First-principles data

Q: What does DFT (r2SCAN) give for Zr4V4Ni3Ru (Amm2) (remark: the magnetic order is undecided)?
A: The total magnetic moment per atom is 0.26 Bohr magnetons per atom.

Q: What does DFT (r2SCAN) give for Ta11WSi24 (C2)?
A: The bulk modulus is 199 GPa.

Q: What does r2SCAN+rVV10 give for LiNbO2 (P63/mmc)?
A: The V/N is 9.4 Å3/atom.
Experimentally, LiNbO2 (P63/mmc) has a volume of 9.66 Å³/atom (diffraction).

Q: What does DD-RSH-CAM with spin-orbit coupling give for LaSbS3 (P21/c)?
A: The computed band gap E_g is 2.48 eV.

Task: estimate the HSE06 with spin-orbit coupling where it matters, at 300 K result for AgNbO3 (Cmcm).
Answer: HSE06 electron DOS mass 0.88 m0

Task: estimate the DFT (r2SCAN) result for Ga24MoB7N32 (P1).
Answer: bulk modulus 198 GPa

Task: estimate the DFT (r2SCAN) result for a (01-11) slab of CaBeO2 (P3121).
Answer: surface formation energy 1.42 J/m^2

Q: What does r2SCAN+U give for Sr3Fe2O5 (Immm)?
A: The V/N is 14.6 Å3/atom.

Task: estimate the r2SCAN+rVV10 result for Cs2HgTe (Fm-3m).
Answer: V/N 43.4 Å3/atom

Task: estimate the r2SCAN+U result for CrAsO4 (I41md).
Answer: shear modulus G 122 GPa and elastic modulus (E) 309 GPa

Task: estimate the an estimate of Ce³⁺'s light (PBEsol ΔSCF and a learned potential's force constants) result for orthorhombic LaYO3.
Answer: estimated Ce³⁺ Stokes shift 0.37 eV and estimated bandwidth of each component of the Ce³⁺ emission doublet at 300 K 241 meV

Q: What does r2SCAN+rVV10 give for the (301) surface of ZnSO4 (I-4)?
A: The surface formation energy is 0.69 J/m^2.

Task: estimate the DFT (r2SCAN) result for NaNb2O4 (Pbcm).
Answer: bulk modulus 105 GPa

Q: What does DFT (r2SCAN) give for TiTaO4 (I41md)?
A: The maximum atomic magnetic moment μ_max is 0.61 Bohr magnetons, the volume magnetization μ_0M is 0.00 T and the magnetic energy difference ΔE = E_other − E_FM (lowest-energy other order) is -11 meV per magnetic atom.

Task: estimate the PBEsol-1/2 result for Cd2ZnSe3 (Imm2).
Answer: PBEsol-1/2 lowest direct band gap minus fundamental band gap 0.00 eV

Q: What does r2SCAN+rVV10 give for a (10-11) slab of BiInO2 (P63/mmc)?
A: The vacuum work function is 4.54 eV.